DFT results

[optB88-vdW+U] Zn8SeTe7 [No. 25]: calculated direct gap Eg,dir = 1.049 eV
[PBEsol0] C14H24Sn2 [No. 12]: calculated direct gap Eg,dir = 6.508 eV
[PET-OMat-S (machine-learned potential)] SiN2 [No. 205], +1.2% [001] uniaxial strain: E_strain = 2.072 meV/atom, uniaxial normal stress (compression negative) = 7.294 GPa
[MVS] Sn3ZrSSe7 [No. 156]: calculated direct gap Eg,dir = 1.652 eV
[HSE06+D3] HP1-silicon disulfide, +3.6% shear, axes [010] and [100]: calculated direct gap Eg,dir = 4.529 eV, reciprocal of the direction-averaged inverse hole effective mass = 1.541 m_0, E_strain = 0.543 meV/atom, τ_shear = 0.203 GPa
[GGA-PBEsol] ditantalum boride [No. 140], -1.5% [100] uniaxial strain: electronic density of states near the Fermi level (within about 0.2 eV) = 0.469 states/eV per atom, E_strain = 4.491 meV/atom, uniaxial normal stress (compression negative) = -7.222 GPa
[HSE] LaPtSbO6 [P-31c]: V/N = 14 Å³/atom
[r²SCAN] Rb2Ag2HfSe4 [C222]: median ħω of optical transitions = 5.704 eV
[MACE-MPA-0 (machine-learned potential)] calcium metavanadate [No. 162] (remark: without LO-TO splitting): top zone-centre optical mode = 701 cm^-1; vs observed: CaV2O6 (C2/m): highest zone-centre phonon 958 cm⁻¹ (powder, Raman spectroscopy)
[rVV10] SrGe3Te4 [Pm]: V/N = 32 Å³/atom
[GGA-PBEsol] chromium ditelluride [No. 58], -0.5% isotropic strain within the (001) plane (remark: not the ground state): unit-cell edge length a = 5.508 angstrom, b-axis length = 6.483 angstrom, c = 3.864 angstrom, D_calc = 7.394 g/cm3, average nearest-neighbor distance = 2.615 angstrom, minimum first-shell distance around Cr = 2.615 angstrom
[r2SCAN+D3(BJ)] C10H6S2 [No. 2]: V/N = 11 Å³/atom; vs observed: volume 11.80 Å³/atom (298 K, diffraction)